DFT results

At the GGA-PBE level, MgSn7O8 in R3m shows a cell volume per atom of 20.5 Å^3/atom. According to PBE+D4, ordered Ga$_{0.5}$Al$_{0.5}$ in R$\bar{3}$m (-3% (0001) biaxial strain) (remark: doubtful: the k-mesh, or the interpolation on it, may be too coarse) has a cell volume per atom of 16.4 Å^3/atom. According to MACE-MPA-0 (machine-learned potential), MnCoNi6 in P4/mmm has a cell volume per atom of 11.2 Å^3/atom. According to GGA-PBE, hafnium nitride (Hf$_3$N$_2$) in R3m (-0.75% (0001) biaxial strain) has a cell volume per atom of 13.8 Å^3/atom. At the GGA-PBEsol level, strontium vanadium manganese oxide (Sr$_3$VMnO$_8$) in R3m shows a cell volume per atom of 13.7 Å^3/atom. At the GGA-PBEsol level, wurtzite AlSb in P63mc (-0.5% biaxial strain in the (11-20) plane) shows a cell volume per atom of 29.1 Å^3/atom. Experimentally, unstrained AlSb (F-43m) has a volume of 28.86 Å³/atom (diffraction). At the GGA-PBEsol level, GeSiCSn in Cm shows a cell volume per atom of 17.7 Å^3/atom. At the GGA-PBEsol level, barium zirconium hafnium oxide (Ba$_2$ZrHfO$_6$) in Fm$\bar{3}$m shows a cell volume per atom of 14.6 Å^3/atom.